Simulation summary

SrSeO4 (space group P21/c) | vdW-DF2 | calculated direct gap Eg^dir: 3.07 eV
BaSrTi2O6 (space group Fm-3m), on the r2SCAN structure | an optimally tuned hybrid with spin-orbit coupling | calculated direct gap Eg^dir: 3.45 eV [observed: BaSrTi2O6 (alloy, Pm-3m): smallest direct gap = 3.96 eV (film, optical transmittance)]
K3B6O10Cl (space group R3m), on the r2SCAN structure | DD-RSH-CAM | calculated direct gap Eg^dir: 9.35 eV
NaBrO3 (space group P213) | HSE06+D3 | calculated direct gap Eg^dir: 6.53 eV